Simulation summary

GeSeTe (P3m1) / DFT (LDA) / volume 23.1 Å³ per atom
Pb2Sn2Se2STe (Pmm2) / PET-OMat-S (machine-learned potential) / volume 29.5 Å³ per atom
YRh2B2C (I4/mmm) / DFT-r2SCAN / volume 12.2 Å³ per atom
Heusler ScNi2Ga / PET-OMat-S (machine-learned potential) / volume 13.8 Å³ per atom [observed: volume = 13.67 Å³/atom (diffraction)]
TaNb3As2P2 (Cm) / DFT-r2SCAN / volume 16.7 Å³ per atom
Zn4SnPbGe2As8 (C2) / DFT-r2SCAN / volume 24.2 Å³ per atom
Ba4In2Te3Se5 (P1) / DFT-PBEsol / volume 33.0 Å³ per atom
CaYCuTe3 (P2_1/m) / DFT-r2SCAN / volume 29.6 Å³ per atom
Fe (Fm-3m) / PET-OMat-S (machine-learned potential) / volume 10.3 Å³ per atom [observed: volume = 11.58 Å³/atom (diffraction)]
Cs2RbCr3Se6 (Cm) / r2SCAN+rVV10 / volume 25.4 Å³ per atom
TaGeSb (P4/nmm) / DFT-r2SCAN / volume 19.1 Å³ per atom
MgPd5Ga2 (Fmmm) / SG4 / volume 14.6 Å³ per atom
Fe5Si (Cmmm) / DFT-r2SCAN (remark: doubtful: it relaxed to a cell whose proportions differ from the given one's by over 8%) / volume 11.5 Å³ per atom
Fe5Co (P2/m) / r2SCAN+rVV10 / volume 11.4 Å³ per atom
U4CoPt3Sn2 (Amm2) / DFT-PBEsol / volume 20.2 Å³ per atom
Sc3HfC2Sb2 (P3m1) / PET-OMat-S (machine-learned potential) / volume 17.9 Å³ per atom